{"compound": "(110)-oriented zinc blende ZnS surface", "system": "9.5 Å film", "method": "PBE+D3(BJ)", "electron affinity [eV]": 3.60, "experiment": "electron affinity = 3.8 eV ((110) face, photoemission ionisation energy minus band gap)"}
{"compound": "(0001)-oriented Rh3Si2 surface", "space_group": "No. 164", "system": "10.1 Å film", "method": "revPBE", "work function [eV]": 4.24}
{"compound": "W2MoTe4Se2", "system": "sheet", "method": "r2SCAN meta-GGA", "hole mass (harmonic mean over directions) [m_e]": 0.470}
{"compound": "Sn3ZnO4", "space_group": "No. 25", "system": "sheet, 3 layers", "method": "HSE06@PBE", "calculated band gap [eV]": 1.37}
{"compound": "ZnTlAlO4", "space_group": "No. 160", "method": "MACE-MPA-0+D3(BJ) (machine-learned potential)", "volume [Å³ per atom]": 12.0}
{"compound": "GaVC2", "space_group": "No. 8", "method": "DFT (PBEsol)", "lattice constant a [Å]": 25.95, "lattice constant b [Å]": 3.278, "lattice constant c [Å]": 5.570}
{"compound": "Ba2YTaO6", "space_group": "No. 225", "method": "DFT (PBEsol)", "formation energy [eV per atom]": -3.27}
{"compound": "CoNiAl2", "space_group": "No. 10", "system": "Zn-for-Ni substitution (ZnNi), 1 in 8", "method": "r2SCAN meta-GGA", "density of states within about 0.4 eV of the Fermi level [states/eV per atom]": 0.524, "spin polarisation near the Fermi level [%]": -29.87, "net spin moment of the cell [μB]": 7.854, "largest spin moment on one atom [μB]": 1.077}
{"compound": "HfZr3Si4S4", "space_group": "No. 107", "system": "As-for-Si substitution (AsSi), 12.5% As", "method": "DFT (PBEsol)", "calculated gap between filled and empty levels [eV]": 0.000}
{"compound": "BaTeO3", "space_group": "P21/m", "system": "(001) surface, 20.3 Å film", "method": "SCAN", "calculated band gap [eV]": 3.03, "experiment": "bulk BaTeO3 (P21/m): band gap = 3.7 eV (powder, diffuse reflectance)"}
{"compound": "AuCuSn2", "space_group": "P-3m1", "system": "(11-20) surface, 8.6 Å film", "method": "DFT (PBE)", "mean distance to the nearest neighbour [Å]": 2.699, "distance between the film's outermost nuclei [Å]": 6.488, "shortest distance between two atoms [Å]": 2.668}
{"compound": "SnO", "space_group": "No. 31", "system": "sheet, 1 layer", "method": "PET-OMat-S+D3(BJ) (machine-learned potential)", "cleavage energy [J/m²]": 0.37}
{"compound": "rutile HfO2", "method": "DFT (PBE)", "lattice constant a [Å]": 4.859, "lattice constant c [Å]": 3.224, "density [g/cm³]": 9.181, "mean distance to the nearest neighbour [Å]": 2.095, "mean distance from Hf to its 6 nearest neighbours [Å]": 2.096, "experiment": "HfO2 (phase not stated): density = 10.2 g/cm³"}
{"compound": "(110)-oriented MgZnO2 surface", "space_group": "No. 123", "system": "10.7 Å film", "method": "vdW-DF-C09", "electron affinity [eV]": 3.13}
{"compound": "(110)-oriented cubic BAs surface", "system": "8.5 Å film", "method": "DFT (PBE)", "surface energy [J/m²]": 1.48}
{"compound": "ilmenite NaSbO3", "system": "neutral Na vacancy defect (VNa), 40-atom cell", "method": "DFT (PBEsol)", "mean outward shift of the defect site's first shell of neighbours [Å]": 0.037, "largest shift of a host atom [Å]": 0.164}